Computed values

Q: What does AM05 give for the gadolinium yttrium oxide Gd3YO (Pm-3m, cubic) (external pressure of 0.5 GPa)?
A: The magnetic moment per atom is 4.30 Bohr magnetons per atom.

Q: What does PBEsol give for the barium lanthanum ruthenium oxide Ba2LaRuO6 (R-3, rhombohedral) (-1.5% (0001) biaxial strain) (remark: not the ground state)?
A: The magnetic moment per atom is 0.30 Bohr magnetons per atom.

Q: What does PBEsol give for RhCo4 intermetallic (I4/m, tetragonal)?
A: The magnetic moment per atom is 1.48 Bohr magnetons per atom.

Q: What does HSE06 give for Ta3Fe3Ni3Al2Ga (Imm2)?
A: The magnetic moment per atom is 0.50 Bohr magnetons per atom.

Q: What does MS2 give for L12 Pt3Cr (Pm-3m, cubic) (+0.75% (110) biaxial strain)?
A: The magnetic moment per atom is 0.70 Bohr magnetons per atom.
As measured, Pt3Cr (Pm-3m) has a net moment of 0.63 μB/atom (from the magnetisation, on an annealed alloy).

Task: estimate the PBEsol result for CoLuPO (P4/nmm, tetragonal) (+1.5% (001) biaxial strain).
Answer: magnetic moment per atom 0.12 Bohr magnetons per atom

Task: estimate the PBEsol+SOC result for GaAlMn2LaC (P4mm, tetragonal).
Answer: magnetic moment per atom 0.25 Bohr magnetons per atom

Q: What does PBEsol give for CoAu2CuSn2 (Immm) (+0.75% uniaxial strain along [100]) (remark: not the ground state)?
A: The magnetic moment per atom is 0.15 Bohr magnetons per atom.

Q: What does mBEEF give for the praseodymium gallium selenide PrGaSe2 (Pm, monoclinic)?
A: The magnetic moment per atom is 0.53 Bohr magnetons per atom.

Task: estimate the HSE06 result for L21 MnFe2Ga (Fm-3m) (remark: not the ground state).
Answer: magnetic moment per atom 2.57 Bohr magnetons per atom

Task: estimate the BLYP+SOC result for Fe2PtPd intermetallic (P4/mmm, tetragonal) (under biaxial strain of +2.4% in the (001) plane, other dimensions fixed).
Answer: magnetic moment per atom 1.66 Bohr magnetons per atom

Task: estimate the PBEsol+SOC result for VPt3 intermetallic (Fmmm, orthorhombic).
Answer: magnetic moment per atom 0.14 Bohr magnetons per atom
In the lab, VPt3 (Cu3Au type, Pm-3m) shows a saturation moment per atom of 0.0253 μB (atomically ordered).

Q: What does PBEsol+SOC give for the iron platinum oxide FePtO3 (R-3, rhombohedral) (remark: not the ground state)?
A: The magnetic moment per atom is 0.00 Bohr magnetons per atom.

Q: What does PBEsol+SOC give for the calcium iron oxide Ca2FeO3 (Immm, orthorhombic) (remark: not the ground state)?
A: The magnetic moment per atom is 0.00 Bohr magnetons per atom.

Q: What does PBEsol give for AgCoIn2Bi2 intermetallic (F222, orthorhombic)?
A: The magnetic moment per atom is 0.07 Bohr magnetons per atom.

Q: What does vdW-DF-cx give for FePb2 intermetallic (Fmmm, orthorhombic)?
A: The magnetic moment per atom is 0.00 Bohr magnetons per atom.

Task: estimate the WC result for HgMn3S2Se2 (R3m, rhombohedral) (remark: not the ground state).
Answer: magnetic moment per atom 1.87 Bohr magnetons per atom

Task: estimate the r2SCAN+D3(BJ)-ATM result for the vanadium titanium selenide VTi2Se6 (R-3, rhombohedral).
Answer: magnetic moment per atom 0.13 Bohr magnetons per atom

Task: estimate the HSE06 result for the copper bismuth manganese oxide CuBi2MnO6 (C2/m, monoclinic) (remark: not the ground state).
Answer: magnetic moment per atom 0.40 Bohr magnetons per atom

Q: What does LDA+U give for the copper fluoride CuF3 (C2/m, monoclinic) (-0.8% (001) biaxial strain)?
A: The magnetic moment per atom is 0.50 Bohr magnetons per atom.

Task: estimate the HSE06 result for MnNiPdSe6 (P312) (remark: not the ground state).
Answer: magnetic moment per atom 0.37 Bohr magnetons per atom

Task: estimate the BEEF-vdW result for the lead manganese fluoride PbMnF6 (R-3, rhombohedral) (using the PbReF6 cell parameters).
Answer: magnetic moment per atom 0.38 Bohr magnetons per atom

Q: What does HSE06 give for ilmenite-type MnGeO3 (R-3, rhombohedral)?
A: The magnetic moment per atom is 0.00 Bohr magnetons per atom.

Task: estimate the r2SCAN result for CoFe3Cu (P2/m).
Answer: magnetic moment per atom 2.05 Bohr magnetons per atom